| Compound | Space group | System | Theory | Remark | Calculated bandgap energy [eV] | measured |
|---|---|---|---|---|---|---|
| NaAg3HfTe4 | P-43m | - | HSE06 | - | 2.42 | - |
| Ta4CuAgGa2 | Pm | - | HSE06 | - | 0.00 | - |
| CaLa2Zn6 | P6/mmm | -0.75% uniaxial strain along [0001] | r²SCAN | - | 0.00 | - |
| BaSrCuP2 | Cmc21 | +2% biaxial strain in the (001) plane | HSE06 | - | 0.00 | - |
| Ir2Co5 | R-3m | - | PBEsol+DMFT | - | 0.00 | - |
| melanothallite (Cu2OCl2) | - | - | PBEsol+DMFT | - | 2.51 | - |
| InGaWO6 | P-31c | -1% uniaxial strain along [0001] | B3PW91 | - | 4.44 | - |
| CuB2GeO6 | R-3 | - | PBEsol+DMFT | - | 4.54 | - |
| CTe2 | Cmce | at 1.5 GPa | vdW-DF-C09 | - | 0.00 | - |
| Pb4Cd2TeSSe4 | C2 | -1.6% biaxial strain in the (100) plane | HSE06 | - | 0.64 | - |
| ReWS3Se | P3m1 | - | r2SCAN-L | - | 0.00 | - |
| Bi2O2S | Pnnm | - | r²SCAN | doubtful: the cell may not be fully relaxed | 1.20 | - |
| Hg2ZnSeTe2 | P3m1 | at 4 GPa | HSE06 | - | 0.25 | - |
| tetragonal BaTiO3 | - | +5.4% shear strain between [100] and [001] | HSE06 | - | 3.61 | unstrained BaTiO3 (P4mm): band gap = 3.1 eV (single crystal) |
| HgInAsSe | R3m | - | MN15 | - | 1.00 | - |
| Ru3Ni3Ge2Si2 | Cm | +1% biaxial strain in the (010) plane, other dimensions held | HSE06 | - | 0.00 | - |
| MgCuSTe | P4/mmm | - | r²SCAN | - | 0.00 | - |
| beta-Li3TaO4 | - | at 5 GPa | HSE06 | - | 6.11 | Li3TaO4 (C2/c) at ambient pressure: smallest direct gap = 4.85 eV (diffuse reflectance) |
| MgV2P2O10 | C2/m | +2% uniaxial strain along [010], other dimensions held | HSE06 | - | 3.67 | - |
| CoPt6In | P4/mmm | +0.5% biaxial strain in the (001) plane | r²SCAN | not the ground state | 0.00 | - |
| Pt4Au3 | R3 | - | HSE06 | - | 0.00 | - |
| LiCrS2 | P-3m1 | - | TASK | not the ground state | 1.36 | - |
| NaVN2 | Fd-3m | - | LDA | - | 0.48 | - |
| CdPbSeTe | P4/nmm | at 4 GPa | MS-B86bl | - | 0.00 | - |